Calculated properties

Calculations on SnS (tin monosulfide) in P21/m with r²SCAN+rVV10 yield a volume per atom of 24.2 A^3/atom. Experimentally, SnS (Pnma) has a volume of 24.19 Å³/atom (diffraction).
With PET-OMat-S (machine-learned potential), we obtain for Zr6Ag7F31 in R-3 (uniaxially strained by -0.5% along [11-20]) a volume per atom of 13.1 A^3/atom. In the lab, unstrained Zr6Ag7F31 (R-3) shows a volume of 12.61 Å³/atom (diffraction).
Calculations on Zr3PtS6Se2 in R-3m with MACE-MPA-0+D3(BJ) (machine-learned potential) yield a volume per atom of 22.4 A^3/atom.
Calculations on Zn3Cd2Te2O3 in P1 with r²SCAN+D3(BJ)-ATM yield a volume per atom of 18.5 A^3/atom.
Calculations on CrTe5 in Cmmm with PBEsol yield a volume per atom of 29.0 A^3/atom.
With r2SCAN, we obtain for BaSiH6 in Fm-3m a volume per atom of 17.3 A^3/atom.
With PBEsol, we obtain for GaHg2AgS4 in I-42m a volume per atom of 23.4 A^3/atom.
Calculations on Na5H4F in R-3m (-1% biaxial strain in the (0001) plane) with PBEsol yield a volume per atom of 13.2 A^3/atom.
With PBEsol, we obtain for Sn2Ni2Ag7Sb in P-3m1 (under 12 GPa pressure) a volume per atom of 15.7 A^3/atom.
With OFR2, we obtain for AgScSi2 in P4/nmm a volume per atom of 16.7 A^3/atom.
With HSE06, we obtain for Pd2ZrSc3 in P4/mmm a volume per atom of 19.9 A^3/atom.
With r2SCAN, we obtain for Ru3OsTe4Se4 in C2/m (+1.5% uniaxial strain along [100]) a volume per atom of 21.2 A^3/atom.